First-principles data

rVV10 gives rhombohedral Bi₈Se₉ in R3̄m, #166 a heat of formation of -0.34 eV per atom. In the lab, it shows a formation enthalpy of -500 kJ/mol (powder, 298 K, EMF of concentration cells). PBE+U gives RbGd2Au3Te5 in Cmcm a heat of formation of -1.06 eV per atom. GGA-PBEsol predicts that trigonal Ge₂SbScTe₅ in P3m1, #156 (remark: doubtful: it includes the strain energy of another functional's geometry) has a heat of formation of -0.42 eV per atom. PBE+D3(BJ) gives rock-salt ClRb a heat of formation of -2.11 eV per atom. As measured, it has a formation enthalpy of -430.5 kJ/mol (298 K). GGA-PBE gives Tb3Mn2C6 in P63/m a heat of formation of -0.28 eV per atom. SevenNet-0+D3(BJ) (machine-learned potential) predicts that brownmillerite In₂O₅Sr₂ has a heat of formation of -2.24 eV per atom. WC gives rhombohedral AlAs₃P₄Sb₆ in R3m, #160 a heat of formation of 0.15 eV per atom. PBE+D3(BJ) gives wurtzite BeTe in P6₃mc, #186 a heat of formation of -0.29 eV per atom. SevenNet-0 (machine-learned potential) gives trigonal ordered Mg₀.₂₅Cd₀.₂₅Zn₀.₅S in P3m1, #156 a heat of formation of -0.90 eV per atom. LAK predicts that hexagonal C₂MoSiTi₂ in P6̄m2, #187 (remark: doubtful: it includes the strain energy of another functional's geometry) has a heat of formation of -0.63 eV per atom. GGA-PBEsol gives hexagonal Al₂CoCu in P6̄m2, #187 (remark: doubtful: it includes the strain energy of another functional's geometry) a heat of formation of -0.14 eV per atom. GGA-PBEsol gives rhombohedral B₃In₃Sc in R3m, #160 a heat of formation of 0.48 eV per atom. rev-vdW-DF2 gives PbCdS2 in Cm a heat of formation of -0.50 eV per atom. GGA-PBEsol gives tetragonal FeNS₂Sr in P4/mmm, #123 (remark: doubtful: it includes the strain energy of another functional's geometry) a heat of formation of -0.62 eV per atom. PBE+D3(BJ) gives MoW3S8 in Imm2 a heat of formation of -0.96 eV per atom. GGA-PBE predicts that Zn2SnS2Se in Imm2 (remark: doubtful: it includes the strain energy of another functional's geometry) has a heat of formation of -0.39 eV per atom.